{"compound": "orthorhombic lanthanum scandate", "space_group": "Pnma", "system": "uniaxial [010] strain of -1.2%", "method": "evGW0@r2SCAN", "theoretical band gap Eg [eV]": 7.06, "lab value": "unstrained LaScO3 (Pnma): band gap 6.0 eV (onset of optical conductivity)"}
{"compound": "1T-SnSe2", "space_group": "P-3m1", "system": "at 2 GPa", "method": "DFT (LDA)", "theoretical band gap Eg [eV]": 0.00, "lab value": "SnSe2 (P-3m1): band gap 1.0 eV (n-type)"}
{"compound": "Ga3AlP4", "space_group": "P3m1", "system": "using the Ga3AlAs4 cell parameters", "method": "AK13", "theoretical band gap Eg [eV]": 2.00}
{"compound": "Z phase (TaCrN)", "system": "+1.5% biaxial strain in (001), no Poisson relaxation", "method": "DFT (LDA)", "theoretical band gap Eg [eV]": 0.00}